{"compound": "2H-GaCuO2", "space_group": "P63/mmc", "system": "(10-10) surface, 10.5 Å film", "method": "PBE", "EA [eV]": 4.52}
{"compound": "tetragonal lanthanum vanadate(100)", "system": "thickness t = 3.8 Å", "method": "r²SCAN", "EA [eV]": 3.33}
{"compound": "zinc-blende ZnSe", "space_group": "F-43m", "system": "(110) surface, 7.9 Å film", "method": "PBE", "EA [eV]": 3.53, "expt.": "electron affinity = 4.12 eV ((110) face, photoemission ionisation energy minus band gap)"}
{"compound": "BaSnS2", "space_group": "P21/c", "system": "(010) surface, 12.0 Å film", "method": "PBE", "EA [eV]": 1.95}
{"compound": "Se4VZr(010)", "space_group": "Pc, monoclinic", "system": "thickness t = 6.3 Å", "method": "r²SCAN", "EA [eV]": 5.54}
{"compound": "Ga4AlP5", "space_group": "Imm2", "system": "(100) surface, 5.8 Å film", "method": "PBEsol", "EA [eV]": 5.08}
{"compound": "rocksalt magnesium selenide(001)", "space_group": "Fm-3m, cubic", "system": "thickness t = 16.3 Å", "method": "HSE06@PBE", "EA [eV]": 3.04}
{"compound": "GaIn5Te6", "system": "two-dimensional crystal", "method": "AM05", "EA [eV]": 3.73}
{"compound": "rock-salt SrS", "space_group": "Fm-3m", "system": "(110) surface, 4.2 Å film", "method": "PBEsol", "EA [eV]": 1.88}
{"compound": "wurtzite aluminum nitride(10-10)", "space_group": "P63mc, hexagonal", "system": "thickness t = 10.8 Å", "method": "PBEsol", "EA [eV]": 3.03, "expt.": "AlN (P63mc): electron affinity = 1.9 eV"}
{"compound": "LaSH", "space_group": "P4/nmm", "system": "(100) surface, 8.1 Å film", "method": "PBE", "EA [eV]": 2.86}
{"compound": "BeZnSnGeP4", "space_group": "I-4", "system": "(100) surface, 8.1 Å film", "method": "r²SCAN", "EA [eV]": 4.26}